We ran DFT-PBE on Y2Ta3C5 [R-3m] and found that its E$_{f}$ is -0.53 eV per atom.

When Mg$_{3}$SiTe [#129] is calculated with r²SCAN+rVV10, the calculated bandgap energy is 1.10 eV.

We ran DFT (r2SCAN) on As$_{4}$MgMn$_{5}$ [#115] and found that its cell volume per atom is 21.2 Å³/atom.

We ran DFT (r2SCAN) on CoLa$_{9}$ [#164] and found that its cell volume per atom is 36.5 Å³/atom.

We ran DFT (r2SCAN) on HNiTi [#51] and found that its D$_{calc}$ is 6.27 g cm⁻³, its energy above the convex hull of competing phases is 113 meV/atom, its cohesive energy is 4.27 eV per atom and its electronic density of states at the Fermi level N(E$_{F}$) is 0.47 per eV per atom.

We ran DFT-PBE on C$_{2}$Nb$_{4}$Te$_{3}$ [#187] and found that its net spin moment is 0.00 μB/atom.

When Cl$_{3}$CuK [#14] is calculated with DFT-PBE, the E$_{f}$ is -1.15 eV per atom. Experimentally, it has a formation enthalpy of -667 kJ/mol (single crystal, 298.15 K).

When Be3AlCrN5 [P21] is calculated with DFT (r2SCAN), the E$_{f}$ is -0.96 eV per atom.

When CCa$_{2}$GeRe [#62] is calculated with DFT-PBE, the net spin moment is 0.00 μB/atom.

We ran r²SCAN+U on CoF$_{6}$Pt [#148] and found that its E$_{f}$ is -1.89 eV per atom.

When ClTl [#63] is calculated with r²SCAN+rVV10, the D$_{calc}$ is 6.78 g cm⁻³, the energy above the convex hull of competing phases is 14 meV/atom and the cohesive energy is 3.03 eV per atom. Experimentally, ClTl (Pm-3m) has a cohesive energy of 121.7 kcal/mol. Experimentally, ClTl (cubic, Pm-3m) has a density of 7.004 g/cm³.

We ran r²SCAN+rVV10 on half-Heusler TaCoSn [F-43m] and found that its incompressibility is 184 GPa.

We ran DFT (r2SCAN) on ordered Rb$_{0.5}$Na$_{0.5}$Cu$_{3}$S$_{2}$ [#8] and found that its E$_{f}$ is -0.54 eV per atom.

We ran DFT (r2SCAN) on KLuO$_{2}$ [#194] and found that its D$_{calc}$ is 6.72 g cm⁻³, its energy above the convex hull of competing phases is -164 meV/atom and its cohesive energy is 5.73 eV per atom.

When YWN3 [Ama2] is calculated with DFT (r2SCAN), the net spin moment is 0.00 μB/atom.

We ran r²SCAN+rVV10 on Ge$_{3}$I$_{8}$Y$_{8}$ [#2] and found that its D$_{calc}$ is 5.11 g cm⁻³, its cohesive energy is 4.44 eV per atom and its electronic density of states at the Fermi level N(E$_{F}$) is 0.404 per eV per atom.

When BeFO$_{3}$P [#146] is calculated with DFT (r2SCAN), the cell volume per atom is 17.4 Å³/atom.

We ran hybrid DFT (HSE06) on CaPdF6 [R-3] and found that its net spin moment is 0.00 μB/atom.

We ran r²SCAN+rVV10 on AuRbTe [#194] and found that its net spin moment is 0.00 μB/atom.

We ran r²SCAN+rVV10 on Pt$_{2}$Se$_{3}$Tl [#166] and found that its calculated bandgap energy is 0.98 eV.

We ran r²SCAN+rVV10 on CsBiS2 [P21/m] and found that its D$_{calc}$ is 5.52 g cm⁻³, its energy above the convex hull of competing phases is 36 meV/atom and its cohesive energy is 3.27 eV per atom.

We ran DFT (r2SCAN) on LiNaTe [#194] (without spin polarization) and found that its cell volume per atom is 24.9 Å³/atom. In experiments on LiNaTe (Pnma), the volume is 25.07 Å³/atom (diffraction).

When Laves phase CsBi2 [Fd-3m] is calculated with DFT (r2SCAN), the elastic shear modulus is 11 GPa and the Young's modulus E is 29 GPa.

When ClF$_{2}$Na [#166] is calculated with DFT (r2SCAN), the cell volume per atom is 16.8 Å³/atom.

When AcBMoO$_{6}$ [#4] is calculated with hybrid DFT (HSE06), the calculated bandgap energy is 5.33 eV.

We ran DFT-PBE on Ca$_{2}$CoO$_{6}$Sn [#14] and found that its D$_{calc}$ is 5.08 g cm⁻³, its energy above the convex hull of competing phases is 103 meV/atom and its cohesive energy is 5.01 eV per atom.

When SiNH6F2 [P-3] is calculated with r²SCAN+D4, the D$_{calc}$ is 1.48 g cm⁻³ and the energy above the convex hull of competing phases is 248 meV/atom.

We ran DFT (r2SCAN) on Mg$_{3}$O$_{4}$Ti [#13] (without spin polarization) and found that its D$_{calc}$ is 4.05 g cm⁻³, its cohesive energy is 5.40 eV per atom and its electronic density of states at the Fermi level N(E$_{F}$) is 0.203 per eV per atom.

We ran hybrid DFT (HSE06) on BiLuO$_{6}$W [#7] and found that its cell volume per atom is 13.3 Å³/atom.

We ran DFT (r2SCAN) on FeLi$_{5}$N$_{3}$ [#12] and found that its cell volume per atom is 9.0 Å³/atom.

We ran r²SCANh on BiO$_{4}$Ta [#36] and found that its cell volume per atom is 13.8 Å³/atom. When BiO4Ta (Pnna) is measured, the volume is 13.72 Å³/atom (diffraction).

When Heusler AuCuZn$_{2}$ [#225] is calculated with DFT-PBE, the cell volume per atom is 14.7 Å³/atom. As measured, it has a volume of 14.38 Å³/atom (diffraction).